Calculated properties

At the r2SCAN level, Fe3RhNi8 in C2/m (remark: doubtful: it includes the strain energy of another functional's geometry) shows an energy of formation of -0.12 eV/atom. At the PBEsol level, Ga2Mg5Bi in I4/mmm (+1.6% (001) biaxial strain) shows a volume of 21.8 Å³/atom. According to PET-MAD-S 1.6 (machine-learned potential), Cs2Na2HgSb2 in R-3m has an energy of formation of -0.48 eV/atom. At the PBEsol level, WCo2 in Fd-3m (ferromagnetic (001) planes stacked antiferromagnetically) shows a density of states within about 0.2 eV of the Fermi level of 1.648 states/eV per atom, a largest spin moment on one atom of 0.001 μB and an energy relative to the ferromagnetic start of -0.01 meV per Co atom. At the HSE06 level, Ca3SiO in Imma shows a lattice constant a of 6.654 Å, a lattice constant b of 9.413 Å, a lattice constant c of 6.677 Å, a density of 2.610 g/cm³, a mean distance to the nearest neighbour of 2.510 Å and a shortest distance from Si to its first shell of neighbours of 3.095 Å. When Ca3SiO (Imma) is measured, a = 6.668, b = 9.43, c = 6.668 Å (single crystal, 295 K, single-crystal XRD, on the paper's own axes). According to r2SCAN, Nb3WSi2C6 in P3m1 (sheared by +3% between the [11-20] and [0001] axes) (remark: doubtful: the average over energy may be far from the value at the Fermi level itself, and can even change the other way) has a density of states within about 0.4 eV of the Fermi level of 0.403 states/eV per atom. At the r2SCAN+D3(BJ) level, C28H24N2O4S4 in P-1 (at 2 GPa) shows a longest distance from H to its first shell of neighbours of 1.095 Å and a change in volume of -9.748 %. According to WC, Ag9NTe3 in Pm-3m has a density of states within about 0.4 eV of the Fermi level of 0.269 states/eV per atom, a shear modulus (Hill average) of 9.90 GPa, a Young's modulus (Hill average) of 28.52 GPa, an elastic constant C11 of 88.60 GPa, an elastic constant C12 of 76.16 GPa and an elastic constant C44 of 13.50 GPa. At the LDA level, B8 barium oxide (-3% (10-10) biaxial strain) shows a calculated smallest direct gap of 2.181 eV. Experiment gives unstrained BaO (NaCl type, Fm-3m) a smallest direct gap of 3.98 eV (single crystal, 2 K, direct gap at X point). According to HSE06+D3, CS2 in Cmce has a calculated band gap of 4.28 eV. At the PBEsol level, Ti3Ag3Ir2 in R-3m shows an energy of formation of -0.08 eV/atom. According to PBEsol, AgCuHgGeS4 in I-4 has a volume of 20.9 Å³/atom. At the r2SCAN level, Nb2WMo4 in Fmm2 (+3.6% axial strain in the [010] direction) shows a lattice constant a of 3.174 Å, a lattice constant b of 4.686 Å, a lattice constant c of 31.04 Å, a density of 10.84 g/cm³, a mean distance to the nearest neighbour of 2.709 Å and a shortest distance from W to its first shell of neighbours of 2.688 Å. At the HSEsol level, Sc3Sn in Pm-3m shows a density of states within about 0.2 eV of the Fermi level of 1.691 states/eV per atom, a mean Fermi velocity of 2.532 10⁵ m/s, a shear modulus (Hill average) of 13.65 GPa, a Young's modulus (Hill average) of 38.59 GPa, an elastic constant C11 of 74.98 GPa and an elastic constant C12 of 74.19 GPa. At the PBEsol level, lanthanum hafnate in P2_1 (remark: doubtful: two programs disagree under PBEsol) shows a mean electron mass of 2.50 m_e. At the PBEsol level, Sc2MnTeO8 in Cmmm (ferromagnetic (001) planes stacked antiferromagnetically) shows an onset of strong absorption (10 per μm) of 2.468 eV, a reflectance at 589 nm of 23.58 %, a refractive index at 589 nm of 2.867, an extinction coefficient at 589 nm of 0.231, a refractive index at 193 nm of 1.636 and an extinction coefficient at 193 nm of 1.379. According to r2SCAN+D3(BJ), C10H10Au2Cl2N2Se2 in P-1 has an energy of formation of -0.04 eV/atom. According to PET-OMat-S (machine-learned potential), Ag2MgSnS4 in I-42m (remark: without LO-TO splitting) has a top optical phonon of 321 cm-1. At the GLLB-SC level, C6H6N2O4S in Cc (P = 4.5 GPa) (remark: doubtful) shows a hole mass (harmonic mean over directions) of 2.307 m_e. According to GW (G0W0@HSE06), ordered MgSe0.25S0.25Te0.5 in Ama2 has a calculated band gap of 3.43 eV. According to rVV10, C12H11Cl3CoN6 in P-1 (at 0.5 GPa) (remark: without LO-TO splitting) has a top optical phonon of 3287 cm-1. According to GFN1-xTB (tight binding), Pb5MgSe3Te3 in P3m1 has an elastic constant C44 of 58.30 GPa, a Poisson's ratio (Hill average) of 0.328, a longitudinal speed of sound in a polycrystal of 3.699 km/s, a transverse speed of sound in a polycrystal of 1.872 km/s and an elastic Debye temperature of 208.2 K. At the PET-MAD-S 1.6 (machine-learned potential) level, In5AlSb6 in Pm (remark: without LO-TO splitting) shows a top optical phonon of 296 cm-1. According to PBEsol, KLaZrSnO6 in P-42c has a volume of 13.5 Å³/atom. According to PBEsol+D3(BJ), TeSe3O8 in Pm (+2% axial strain in the [010] direction) has a calculated band gap of 3.21 eV. At the PET-OMAD-S (machine-learned potential) level, SrAg2Si2 in I4/mmm (+2% (001) biaxial strain) shows a volume of 20.0 Å³/atom. In experiments on unstrained SrAg2Si2 (I4/mmm), the volume is 20.11 Å³/atom (diffraction). According to PBEsol, MnP-type WP in Pnma (-0.75% uniaxial strain along [010]) has a volume of 14.2 Å³/atom. In the lab, unstrained WP (Pnma) shows a volume of 14.39 Å³/atom (diffraction). At the HSE06 level, La6Co2Pd in P-31c shows a calculated band gap of 0.00 eV. According to SCAN+rVV10, CuZn5 in Cmmm (fixed AgZn5 cell) has a calculated band gap of 0.00 eV. According to SOGGA, Ba2CuB2O6 in R-3m has an energy of formation of -2.32 eV/atom. At the TASK level, Pd2Pt6In in Imm2 shows a density of states within about 0.2 eV of the Fermi level of 0.940 states/eV per atom. According to HSE06, Ti3Pt in Cmcm (remark: doubtful: it relaxed to a cell whose proportions differ from the given one's by over 8%) has a lowest optical phonon at the zone centre (negative if imaginary) of 57.31 cm⁻¹.